DFT results

r2SCAN meta-GGA run on GaAl3BAs5 (space group R3m), on the lattice of InAl3BAs5 finished: avg. NN distance rNN = 2.376 angstrom, ⟨d⟩ from the Ga site to its 4 NNs = 2.463 angstrom
PET-OMat-S+D3(BJ) (machine-learned potential) run on C2Cl4S2 (space group P21/c), at 3 GPa (remark: without LO-TO splitting) finished: highest Γ-point phonon frequency = 830 cm-1
SCAN run on V6N (space group P-31m) finished: formation energy = -0.3 eV/atom
SevenNet-l3i5 (machine-learned potential) run on Ta2Co3Cu (space group R-3m) finished: lowest q = 0 optical phonon frequency ν_opt (minus sign if imaginary) = 55.79 cm-1
r2SCAN-L run on Hg2SSe (space group P-4m2) finished: volume per atom = 29 Å^3/atom
DFT (PBEsol) run on ordered ScTaSn0.75Ge0.25 (space group I4mm) finished: density of states N(E) averaged over approximately EF ± 0.4 eV = 0.738 states/eV per atom
r2SCAN meta-GGA run on K3OI (space group P4/mmm) finished: isotropic average of the lattice thermal conductivity tensor at 300 K = 0.861 W/mK, directionally averaged lattice thermal conductivity at 300 K without isotope scattering = 0.863 W/mK
r2SCAN meta-GGA run on ordered Hf0.5Ti0.5Te2 (space group I-4m2) finished: density of states N(E) averaged over approximately EF ± 0.4 eV = 0.520 states/eV per atom
PET-MAD-S 1.6 (machine-learned potential) run on Hf2PbGeO8 (space group Cmmm) finished: Hill shear modulus = 98.33 GPa, Young's modulus (Voigt–Reuss–Hill average) = 254.6 GPa, VRH Poisson's ratio = 0.294, polycrystalline longitudinal sound velocity = 6.191 km s⁻¹, speed of sound (shear waves, polycrystal) = 3.341 km s⁻¹, Debye temperature from elastic constants = 484.8 K
mBEEF run on P2Te5 (space group C2/m) finished: density of states N(E) averaged over approximately EF ± 0.2 eV = 0.068 states/eV per atom
HSE06 hybrid DFT run on CuAu-ordered CuInS2 (space group P-4m2), +1.5% biaxial strain in the (110) plane finished: volume per atom = 22 Å^3/atom; vs experiment: unstrained CuInS2 (I-42d): volume = 21.04 Å³/atom (diffraction)
DFT (PBEsol) run on LiSi2P3 (space group Imm2) finished: formation energy = -0.3 eV/atom
r2SCAN meta-GGA run on KMgCuS2 (space group P2/c) (remark: doubtful) finished: directionally averaged hole effective mass (harmonic mean) = 1.084 m_e
r2SCAN meta-GGA run on Al5Bi3Se3 (space group Pmm2) finished: directionally averaged hole effective mass (harmonic mean) = 0.130 m_e
LAK run on YScAsTe (space group R3m) finished: volume per atom = 26 Å^3/atom
B3LYP run on wurtzite GaP (space group P63mc) finished: theoretical Eg^dir = 2.615 eV; vs experiment: GaP (P63mc): band gap = 2.19 eV (nanostructure, film, 10 K, photoluminescence excitation)